DFT results

Within r2SCAN meta-GGA, InAl₅N₆ (space group Cm) is found to have a volume of 11.2 Å³/atom. CaCoNiAs₂ (space group I-4m2) was studied in DFT (PBEsol), where its volume equals 15.9 Å³/atom. Li₂CdSiO₄ (space group C222₁) was studied in PBE+D3, where its volume equals 11.9 Å³/atom. Experimentally, Li2CdSiO4 (Pnma) has a volume of 11.11 Å³/atom (diffraction). Within r2SCAN meta-GGA, Ga4SbAs3 (space group P-43m) is found to have a volume of 24.2 Å³/atom. RbGeCl3 (space group P21/m) was studied in DFT (PBEsol), where its volume equals 30.2 Å³/atom. Measurements on it find a volume of 30.86 Å³/atom (diffraction). Sc2Ga3AlN6 (space group Cm) was studied in DFT (PBEsol), where its volume equals 12.2 Å³/atom. elemental manganese (space group Fm-3m) was studied in MEAM (force field), where its volume equals 12.5 Å³/atom. In the lab, Mn (I-43m) shows a volume of 12.21 Å³/atom (298 K, diffraction). Y₂TaNbO₈ (space group C2) was studied in MACE-MPA-0+D3(BJ) (machine-learned potential), where its volume equals 12.5 Å³/atom. Within DFT (PBE), Zr₃SiGe₂N₈ (space group C2) is found to have a volume of 12.8 Å³/atom. Within DFT (PBE), rutile-type ruthenia is found to have a volume of 10.7 Å³/atom. In experiments on RuO2 (P42/mnm), the volume is 10.45 Å³/atom (diffraction). CuPt-type PtAg was studied in EAM (force field), where its volume equals 15.3 Å³/atom. LaY₅Nb₂O₁₄ (space group C2/m) was studied in DFT (PBE), where its volume equals 13.6 Å³/atom.